ScZnGa2 (P4/mmm) was studied in DFT-r2SCAN, where its plasma frequency equals 5.94 eV, its rms Fermi velocity equals 9.02 ×10⁵ m/s, its resistivity times mean free path equals 13.3 ×10⁻¹⁶ Ω m², its lowest plasma frequency equals 5.84 eV, its highest plasma frequency equals 6.13 eV and its resistivity times mean free path along best axis equals 12.2 ×10⁻¹⁶ Ω m².
SrEu₂(PO₄)₂ (R3̄m, #166) was studied in r²SCAN shifted to the HSE06 gap, where its onset of direct absorption at 1 per μm equals 3.77 eV, its calculated onset above band gap equals 0.02 eV, its onset of direct absorption at 10 per μm equals 4.02 eV, its direct absorption at 589 nm equals 0.00 per μm and its efficiency of an ideal solar cell 0.5 μm thick by direct absorption equals 0.4 %.
Within r²SCAN+U, BaV10O17 (C2/c) is found to have a hole mass (along b) of 14 m_e and a hole mass (at 16° from the normal to the bc plane) of 24 m_e.
Within DFT-r2SCAN, MnGaAl₃ (Imma, #74) is found to have a states at the Fermi level of 0.30 per eV per atom.
Within DFT-r2SCAN, La2Pd6Zn (P-3m1) is found to have an electrons per atom (filled shells, La 5d) of 2.1, a band centre from the Fermi level (filled shells, La 5d) of -2.80 eV, an electrons per atom (filled shells, La 4f) of 0.2, a band centre from the Fermi level (filled shells, La 4f) of -2.36 eV, an electrons per atom (filled shells, Pd 4d) of 9.3 and a band centre from the Fermi level (filled shells, Pd 4d) of -2.85 eV.
La₂WC₂ (P4₂/mnm, #136) was studied in DFT-r2SCAN, where its unscreened plasma energy of free electrons equals 2.59 eV, its least unscreened plasma energy over polarisations equals 1.18 eV, its lowest plasmon equals 14.29 eV, its sunlight absorbed by an opaque piece equals 47 %, its daylight through a 10 nm film equals 26 % and its width of hyperbolic range equals 0.00 eV.
Al₂CrS₄ (Imma, #74) was studied in DFT-r2SCAN, where its volume equals 18.2 Å³/atom.
Within DFT-r2SCAN, AgHg₂F₆ (P4₂/mnm, #136) is found to have a field gradient Vzz (Ag) of 16.8 ×10²¹ V/m² and a field gradient's asymmetry (Ag) of 0.26.
Rb₂TiI₄Br₂ (C2/m, #12) was studied in r²SCAN+rVV10, where its electrons per atom (filled shells, Br 4p) equals 5.4 and its band centre from the valence band top (filled shells, Br 4p) equals -2.25 eV.
Within DFT-r2SCAN, Na3Tl2CaO6 (C2/m) is found to have a magnetisation of 0.072 T and a spin polarisation at Fermi level of -100 %.
Within DFT-r2SCAN, Ca₂LaCu₂GaO₇ (P1, #1) is found to have an electron mass (at 2° from [110]) of 0.89 m_e and an electron mass (along [1−10]) of 1.0 m_e.
Y₂NbRuSi₂ (P4̄m2, #115) was studied in DFT-r2SCAN, where its nearest neighbours (Nb–Si) equals 2.60 Å, its nearest neighbours (Ru–Si) equals 2.60 Å and its nearest neighbours (Y–Si) equals 2.95 Å.
Within DFT-r2SCAN, LaRhIn₂ (Cmcm, #63) is found to have a field gradient Vzz (In) of 7.54 ×10²¹ V/m², a field gradient's asymmetry (In) of 0.11, a quadrupole coupling size (In) of 141 MHz and a highest NQR line (In) of 23.4 MHz.
Within r²SCAN+rVV10, Tl2PuSe3 (C2/m) is found to have a net magnetic moment of 0.00 μB/atom.
LaFeWO₆ (Pc, #7) was studied in r²SCAN+U, where its field gradient Vzz (La) equals -7.82 ×10²¹ V/m², its field gradient's asymmetry (La) equals 0.46, its quadrupole coupling size (La) equals 38.9 MHz, its highest NQR line (La) equals 8.16 MHz, its field gradient Vzz (Fe) equals -0.22 ×10²¹ V/m² and its field gradient's asymmetry (Fe) equals 0.81.
HfPd₂Au₄ (C2/m, #12) was studied in DFT-r2SCAN, where its volume equals 18.2 Å³/atom.
6R-CaSi2 (R-3m) was studied in DFT-r2SCAN, where its nearest neighbours (Si–Si) equals 2.38 Å and its nearest neighbours (Ca–Si) equals 3.01 Å.
CsKIn₂Cl₄ (P2/m, #10) was studied in r²SCAN+rVV10, where its electron mass (at 13° from c) equals 0.49 m_e, its electron mass (along b) equals 0.51 m_e and its electron mass (at 13° from the normal to the bc plane) equals 0.66 m_e.
Cs3KTh2S6 (C2/m) was studied in r²SCAN+rVV10 shifted to the HSE06 gap, where its onset of direct absorption at 1 per μm equals 3.65 eV, its calculated onset above band gap equals 0.74 eV, its onset of direct absorption at 10 per μm equals 4.01 eV, its direct absorption at 589 nm equals 0.00 per μm and its efficiency of an ideal solar cell 0.5 μm thick by direct absorption equals 1.9 %.
Zn₂(BO₃)Cl (R3̄c, #167) was studied in DFT-r2SCAN, where its electron density of states mass equals 0.49 m_e, its effective density of conduction states at 300 K equals 8.6e+18 per cm³, its distance to the next conduction band equals 1.35 eV, its hole mass equals 2.3 m_e, its hole density of states mass equals 7.9 m_e and its effective density of valence states at 300 K equals 5.6e+20 per cm³.
Rb3Ag2F6 (I4/mmm) was studied in DFT-r2SCAN, where its nearest neighbours (Ag–F) equals 2.18 Å and its nearest neighbours (Rb–F) equals 2.69 Å.
zircon-type ytterbium orthovanadate was studied in DFT-r2SCAN, where its bulk modulus equals 146 GPa. Measurements on it find a bulk modulus of 141 GPa (powder, high-pressure X-ray diffraction in methanol-ethanol).
Within DFT-r2SCAN, Sr3Pd4Zn2 (C2/m) is found to have a field gradient Vzz (Zn) of 6.91 ×10²¹ V/m², a field gradient's asymmetry (Zn) of 0.56, a quadrupole coupling size (Zn) of 20.4 MHz and a highest NQR line (Zn) of 5.79 MHz.
CrFeP2 (Pmc21) was studied in DFT-r2SCAN, where its log moment slope with log volume equals 2.56 and its hydrostatic bulk modulus equals 145 GPa.
Within DFT-r2SCAN, KEr(SeO4)2 (P-3) is found to have a mean electron effective mass of 0.61 m_e.
Within DFT-r2SCAN, MnRhSi (Pnma) is found to have a bulk modulus of 155 GPa.
Within DFT-r2SCAN, ScAgGe (Pnma, #62) is found to have a mean Bader basin volume (Sc) of 11.9 Å³, a mean Bader basin volume (Ag) of 20.0 Å³ and a mean Bader basin volume (Ge) of 23.4 Å³.
Within DFT-r2SCAN, Ba₃Lu₂O₇ (I4/mmm, #139) is found to have a colour CIELAB (L*) of 46, a colour CIELAB (a*) of 24, a colour CIELAB (b*) of 44 and a colour CIELAB (C*) of 50.
Within DFT-r2SCAN, La₆Pt₁₃Zn₄ (Im3̄m, #229) is found to have an interband ε2 (3 eV) of 13 and an interband ε2 (5 eV) of 9.2.
Within r²SCAN+rVV10, CsZnScSe3 (Cmcm) is found to have an electron mass (along a) of 0.49 m_e, an electron mass (along c) of 1.1 m_e and an electron mass (along b) of 26 m_e.
Within DFT-r2SCAN, Ba₂Ag₂Ga (C2/m, #12) is found to have a bulk modulus of 28 GPa.
Within DFT-r2SCAN, Zr2Ti5Ni2Zn (P4/mbm) is found to have an electrons per atom (filled shells, Zn 3d) of 9.9 and a band centre from the Fermi level (filled shells, Zn 3d) of -7.28 eV.